Computed values

Compound; Symmetry; Case; Method; Result; measured
FeS; P-62c; -; LDA; magnetic moment 0.41 μB per atom; -
trigonal Cd2MgTe8Zn5; #156; -; PBE; volume 31.5 Å³ per atom; -
rhombohedral C2VZr; #166; uniaxial [11-20] strain of -2.4%; PBE; volume 10.8 Å³ per atom; -
HfZr3C3N; R3m; -; MS2; theoretical band gap 0.00 eV; -
orthorhombic Bi3CrGd; #57; -; PBE+U; volume 27.3 Å³ per atom; -
cubic GeO3Ti; -; -; WC; "shear modulus (Hill average) 88.66 GPa; Young's modulus (Hill average) 231.4 GPa; elastic constant C11 344.2 GPa; elastic constant C12 124.6 GPa; elastic constant C44 76.82 GPa"; -
γ-AlHO2; #36; -0.8% equibiaxial strain in (010); PBE+D3(BJ); "lowest optical phonon at the zone centre (negative if imaginary) 229.1 cm⁻¹; mean electronic relative permittivity 2.899; long-wavelength refractive index (mean over directions) 1.702"; unstrained AlHO2 (Cmc21): refractive index 1.661 (at 589 nm, greatest principal value, optical mineralogy)
rhombohedral ordered Si1.5Ge1.5N4; #146; -; PBEsol; volume 10.5 Å³ per atom; -